Computed values

r2SCAN+rVV10 run on PdPS(100) surface in #60, terminated by S over Pd, from the bulk band edges finished: ionization energy = 5.8 eV
HSE06 run on CaMg₅As₄(101̄0) surface in #164, terminated by a half-occupied layer of CaMg over Mg₂As₂, from the bulk band edges finished: ionization energy = 3.6 eV
r2SCAN run on CaP7 in P21/c, (10-1) surface, ending in Ca over 2 P, from the bulk band edges finished: ionization energy = 4.4 eV
r2SCAN run on CuRuF6 in P-1, (10-1) surface, ending in half a plane of F over 2 F and CuRu, from the bulk band edges finished: ionization energy = 7.2 eV
r2SCAN+rVV10 run on C₂H₁₀CdCl₄N₂(010) surface in #14, terminated by HCl over H, from the bulk band edges finished: ionization energy = 7.0 eV
HSE06 run on BaCuSeF(101) surface in #129, terminated by Ba over CuF, from the bulk band edges finished: ionization energy = 2.7 eV; vs experimental value: BaCuSeF (P4/nmm): ionisation energy = 5.17 eV (film, XPS/UPS)
HSE06 run on LiB13C2 in Imma, (011) surface, ending in Li over 2 B, from the bulk band edges finished: ionization energy = 5.0 eV
HSE06 run on Sc₂VO₄(AsO₄) in #119, (110) surface, terminated by 2 O over ScAs, from the bulk band edges finished: ionization energy = 9.3 eV
r2SCAN run on Ca₄Nb₂O₉(001) surface in #14, terminated by a half-occupied layer of O over CaO, from the bulk band edges finished: ionization energy = 6.9 eV
HSE06 run on Ba₇Fe(BO₃)₆(100) surface in #2, terminated by Ba over 2 O, from the bulk band edges finished: ionization energy = 4.7 eV
r2SCAN+U run on V₃O₅(001) surface in #13, terminated by 2 O over 2 O and 2 V, from the bulk band edges finished: ionization energy = 5.6 eV
HSE06 run on RuGa₃(001) surface in #136, terminated by RuGa over Ga, from the bulk band edges finished: ionization energy = 4.7 eV
r2SCAN run on Mg₂Nb₂O₇(021) surface in #12, terminated by O over O, from the bulk band edges finished: ionization energy = 8.6 eV
HSE06 run on LiInP₂O₇(001) surface in #4, terminated by a half-occupied layer of O over PO, a half-occupied layer of O and O, from the bulk band edges finished: ionization energy = 11.3 eV
r2SCAN+rVV10 run on emplectite BiCuS₂(102) surface, terminated by S over 2 Cu, from the bulk band edges finished: ionization energy = 5.0 eV
HSE06 run on Ba₃Zn₆Si₄TeO₂₀(010) surface in #12, terminated by Si₂O₄ over Zn₂O₂, from the bulk band edges finished: ionization energy = 7.8 eV
r2SCAN+U run on pyroxene NaGe₂VO₆(100) surface, terminated by a half-occupied layer of NaV over O, from the bulk band edges finished: ionization energy = 3.8 eV
HSE06 run on Zn₂Sn₂AsP₃(100) surface in #5, terminated by a half-occupied layer of AsP over ZnSn, from the bulk band edges finished: ionization energy = 5.5 eV
HSE06 run on BaCa2Ge3O9 in P-1, (001) surface, ending in O over 2 O, from the bulk band edges finished: ionization energy = 6.8 eV
r2SCAN run on AgGaGeO4 in I-4, (112) surface, ending in half a plane of O over 2 O and AgGaGe, from the bulk band edges finished: ionization energy = 7.3 eV
HSE06 run on huntite-type SmFe₃(BO₃)₄(011̄2) surface, terminated by a half-occupied layer of O over FeB, a half-occupied layer of O and O, from the bulk band edges (remark: 4f levels left out) finished: ionization energy = 7.6 eV
r2SCAN run on Li₇NbO₆(0001) surface in #146, terminated by 3 Li over 3 O and Li, from the bulk band edges finished: ionization energy = 4.5 eV
r2SCAN run on LaY(AsO₄)₂(112) surface in #82, terminated by O over O, from the bulk band edges finished: ionization energy = 7.8 eV
HSE06 run on BiNbO₄(111) surface in #15, terminated by O over O and BiO₂, from the bulk band edges finished: ionization energy = 8.1 eV
r2SCAN+U run on BaLa₂Cr₂TiO₉(111) surface in #65, terminated by O (out of LaCrO) over a half-occupied layer of O, BaTi (out of BaTiO) and 2 O, from the bulk band edges finished: ionization energy = 4.5 eV
r2SCAN+rVV10 run on Ba₃ScBi₃(100) surface in #14, terminated by BaBi over Ba, from the bulk band edges finished: ionization energy = 3.8 eV
r2SCAN run on orthorhombic BaCu₂S₂(210) surface, terminated by S over S and Ba, from the bulk band edges finished: ionization energy = 4.2 eV
r2SCAN+rVV10 run on CuVO₄(001) surface in #74, terminated by 2 O over V, from the bulk band edges finished: ionization energy = 7.8 eV
r2SCAN run on Ag₂ZrF₆(110) surface in #136, terminated by F over 2 F, from the bulk band edges finished: ionization energy = 7.1 eV
HSE06 run on SrCaZn₂F₈(001) surface in #82, terminated by 2 F over SrZn, from the bulk band edges finished: ionization energy = 9.9 eV
HSE06 run on ThNI(001) surface in #129, terminated by I over Th, from the bulk band edges finished: ionization energy = 6.5 eV
HSE06 run on rhombohedral Al4C3 in R-3m, (01-15) surface, ending in Al over Al and C, from the bulk band edges finished: ionization energy = 4.1 eV